We ran DFT-PBEsol on La$_2$SeCl$_2$ in R$\bar{3}$m and found that its logarithmic mean energy of the phonons that couple is 10.5 meV and its product of λ and the phonons' mean square energy is 59 meV². When K2NiO2 in I4/mmm is calculated with r2SCAN+U, the theoretical band gap is 2.6 eV. When Hf(SO$_4$)$_2$ in Pnma is calculated with DFT-HSE06, the lattice thermal conductivity in its best direction at 300 K by the Boltzmann equation in HSE06 is 1.57 W/(m K). We ran DFT-r2SCAN on Ti$_5$Mo$_3$ in C2/m and found that its shear modulus is 42 GPa and its Young's modulus is 116 GPa. We ran DFT-r2SCAN on Li$_2$AgSn in F$\bar{4}$3m and found that its density is 5.70 g/cm³, its energy above competing phases is -28 meV/atom, its cohesive energy is 2.69 eV/atom and its states at Fermi level is 0.26 per eV per atom. We ran AMSET (on r2SCAN's bands) on Ga$_4$TeSe$_3$ in P6$_3$mc and found that its mobility of electrons in the photodiode is 601.6 cm²/(V s) and its mobility of holes in the photodiode is 235.5 cm²/(V s). When CuV$_2$O$_6$ in P$\bar{1}$ is calculated with Boltzmann equation in the hybrid HSE06 (remark: without scattering by spins), the ratio of the best direction's lattice thermal conductivity to the worst's at 300 K by the Boltzmann equation in HSE06 is 2.54, the lattice thermal conductivity in its worst direction at 300 K by the Boltzmann equation in HSE06 is 2.35 W/(m K), the mean lattice thermal conductivity at 300 K by the Boltzmann equation in HSE06 is 4.26 W/(m K) and the mean lattice thermal conductivity in HSE06 at 300 K in grains of 20 nm is 3.06 W/(m K). We ran DFT-r2SCAN on Mg$_2$MnGa$_3$ in Cmcm and found that its volume is 17 Å³/atom. When Fe$_9$O$_{10}$ in P$\bar{1}$ is calculated with r2SCAN+U, with HSE06's ε∞, the static dielectric constant is 17. When AgInTe$_2$ in I$\bar{4}$2d is calculated with r2SCAN+rVV10, the theoretical band gap is 0.5 eV. In the lab, AgInTe2 (I-42d) shows a band gap of 0.96 eV. We ran Eliashberg theory (on r2SCAN's linear response, with PBEsol's spin-orbit correction) on Sc$_4$SbTe$_3$ in I4/mmm and found that its product of λ and the phonons' mean square energy is 103 meV² and its logarithmic mean energy of the phonons that couple in r2SCAN, with any correction for spin-orbit coupling is 13.7 meV. We ran DFT-r2SCAN on ScHf$_3$Si$_4$ in Pm and found that its density is 8.40 g/cm³, its energy above competing phases is 13 meV/atom, its cohesive energy is 6.10 eV/atom and its states at Fermi level is 0.41 per eV per atom. When Sr$_3$Si$_9$B$_{36}$C in R3m is calculated with DFT-r2SCAN, the density is 3.02 g/cm³, the energy above competing phases is 13 meV/atom and the cohesive energy is 5.92 eV/atom. We ran DFT-r2SCAN on Mn$_2$ZnN in Cmcm and found that its bulk modulus is 101 GPa. We ran r2SCAN+rVV10 on ScIn$_2$Te$_4$ in R$\bar{3}$m and found that its bulk modulus is 31 GPa. We ran DFT-r2SCAN on Fe6CoSi in R-3m and found that its shear modulus is 91 GPa and its Young's modulus is 233 GPa. We ran r2SCAN+rVV10, for the best-conducting or the mean polarisation on Na$_{13}$Cd$_3$ in Amm2 and found that its energy of the lowest plasmon for the best-conducting or the mean polarisation is 6.99 eV. We ran DFT-r2SCAN on YPt4 in Imma and found that its volume is 17 Å³/atom. When Ho$_5$CuS$_4$ in C2/m (temperature: 300, mass of: S, mass: 126.0) is calculated with Boltzmann equation in the hybrid HSE06, with S's mass set to 126 (remark: without scattering by electrons; metallic, and in good metals electrons carry most of the heat; the lattice part leaves out scattering by electrons, so may be too high), the lattice thermal conductivity along b at 300 K by the Boltzmann equation in HSE06, with one element's mass changed is 8.66 W/(m K) and the lattice thermal conductivity along c at 300 K by the Boltzmann equation in HSE06, with one element's mass changed is 7.33 W/(m K). We ran DFT-r2SCAN on L12-ordered AgAu$_3$ and found that its shear modulus is 23 GPa and its Young's modulus is 66 GPa. We ran DFT-r2SCAN on IrPt$_2$Au in P4/mmm and found that its root-mean-square Fermi velocity is 4.44 10⁵ m/s, its plasma frequency along a is 6.11 eV, its plasma frequency along b is 6.11 eV and its plasma frequency along c is 4.45 eV. We ran an optimally tuned hybrid (PBE-based, with a spin-orbit correction) on Mg$_2$Sn$_2$AsP$_3$ in C2 and found that its theoretical excess of the least direct gap over the band gap, by the optimally tuned hybrid is 0.00 eV. We ran DFT-r2SCAN on Sr$_2$PtGe$_2$ in Immm and found that its density is 6.84 g/cm³, its cohesive energy is 4.19 eV/atom and its states at Fermi level is 0.643 per eV per atom. When Ni$_5$Zn$_2$Sn in Cmmm (spin-orbit: if heavy) is calculated with the bands' velocities (r2SCAN, with PBEsol's spin-orbit correction), the plasma energy in r2SCAN is 3.18 eV.